Calculated properties

Compound & Symmetry & System & Method & Remark & Result & expt. \\
\hline
monoclinic Ga₃SiCN₃ & Pm & - & r²SCAN+rVV10 & - & formation energy from the elements -0.65 eV atom⁻¹ & - \\
cubic calcium nitride & Ia3̄ & spin polarisation off & r2SCAN & - & formation energy from the elements -0.95 eV atom⁻¹ & Ca3N2 (Ia-3): formation enthalpy -439.3 kJ/mol (single crystal, 298 K) \\
chalcopyrite SnMgAs₂ & I4̄2d & - & r²SCANh & - & formation energy from the elements -0.43 eV atom⁻¹ & - \\
monoclinic WYN₃ & C2/c & - & HSE06 & - & computed smallest direct band-gap energy Eg,dir 3.54 eV; computed SOC-corrected band gap 3.36 eV & - \\
tetragonal Zr₄SrBa₃O₁₂ & I4/mmm & - & r²SCAN+rVV10 & - & formation energy from the elements -3.65 eV atom⁻¹ & - \\
monoclinic Zr₁₅Lu₁₆SiO₅₆ & Cm & - & r2SCAN & - & cell volume per atom 15.5 Å³ per atom & - \\
monoclinic C₅H₉ON & P2₁/c & - & HSE06 & - & computed smallest direct band-gap energy Eg,dir 6.17 eV & - \\
monoclinic IrCo₂ & Cm & - & r2SCAN & - & computed VBM–CBM gap 0.00 eV & - \\
monoclinic Zn₂CdS₃ & Cc & wavelength: 400 & HSE06 with independent particles, at long wavelengths & - & independent-particle refractive index n(λ → ∞) from the HSE06 band structure 2.23; static-limit birefringence Δn(0) at the HSE06 independent-particle level 0.011 & - \\
TiCuIn & Cmcm & - & r2SCAN & the magnetic order is undecided & magnetic moment per atom 0.00 Bohr magnetons per atom & - \\
monoclinic GaTm₂Ge(101̄) surface & P2₁/m & - & RPBE & on (10−1) & activation barrier Ea for dissociating gaseous CO₂ on the surface, calculated with the RPBE functional 0.00 eV & - \\
Sr5Al10Si14O48 & P1 & - & r2SCAN & - & cell volume per atom 13.6 Å³ per atom & - \\
monoclinic Ca₃SiO₄Cl₂ & P2₁/c & - & r2SCAN & - & cell volume per atom 17.2 Å³ per atom & volume 17.10 Å³/atom (diffraction) \\
orthorhombic BiLi₈Sb₂ & Immm & - & r²SCAN+rVV10 & - & shear modulus 20 GPa; E 49 GPa & - \\
tetragonal zirconium tetrafluoride & I4/mmm & - & r²SCAN+rVV10 & - & formation energy from the elements -3.96 eV atom⁻¹ & ZrF4 (C2/c): formation enthalpy -445 kcal/mol (single crystal, 298 K) \\
Ag2AlBSe4 & I-4 & - & r2SCAN & - & cell volume per atom 21.9 Å³ per atom & - \\
tetragonal CuSr₁₅Ge₁₆O₄₈ & I4mm & - & r2SCAN & - & bulk modulus B0 184 GPa & - \\
trigonal V₂Sc₄O₉(011̄1) surface & P3̄c1 & - & r2SCAN & may be polar & surface energy 1.56 J/m^2 & - \\
NaScHfO4 & Pmc21 & - & HSE06 & - & computed smallest direct band-gap energy Eg,dir 5.83 eV & - \\
MoCo2B4 & Immm & - & r2SCAN & - & ρ_calc 7.53 g/cc; energy relative to competing phases 12 meV per atom; E_coh 6.04 eV atom⁻¹; DOS at the Fermi level 0.26 per eV per atom & - \\
Cs3As2Cl9 & P-3m1 & - & HSE06 & - & computed VBM–CBM gap 3.20 eV & - \\
NbGe & P213 & interstitial F & r2SCAN & - & interstitial fluorine binding energy 1.72 eV; partial atomic volume of a single added F atom 10.5 Å^3; total magnetic moment of the cell with one extra F atom relative to the pristine cell 0.00 μ_B & - \\
monoclinic Sc₃TeS(102̄) surface & P2₁/m & - & r2SCAN & - & surface energy 0.93 J/m^2 & - \\
triclinic Mo₃Cu₂Se₄ & P1̄ & - & r2SCAN & - & formation energy from the elements -0.46 eV atom⁻¹ & - \\
tetragonal GaCd₂CuTe₄ & I4̄2m & - & r2SCAN & - & ρ_calc 5.80 g/cc; energy relative to competing phases 25 meV per atom; E_coh 2.68 eV atom⁻¹ & - \\
monoclinic Cu₂Sr₄O₇ & P2₁/c & neutral O monovacancy (VO) & r2SCAN & - & net magnetic moment of the vacancy supercell relative to the pristine supercell 0.00 μ_B & - \\
monoclinic VCa₂O₃ & C2/m & - & r²SCAN+U & - & cell volume per atom 12.3 Å³ per atom & - \\
tetragonal Fe₂HoGe₂ & I4/mmm & - & r2SCAN & - & shear modulus 58 GPa; E 148 GPa & - \\
monoclinic Cu₂B₂Se₃S & C2 & - & HSE06 & - & computed VBM–CBM gap 2.36 eV & - \\
monoclinic Ge₂VO₆(110) surface & C2/c & - & the study of adsorption in HSE06 (starting from r²SCAN's structures) & - & E_ads of OH (HSE06) 0.21 eV & - \\
monoclinic SnCdAg₂SeS₃ & Cm & - & HSE06 & - & computed VBM–CBM gap 1.13 eV & - \\
tetragonal Ga₄GeAs₂S(211) surface & I4̄2m & - & r²SCAN+rVV10 & - & surface energy 0.91 J/m^2 & - \\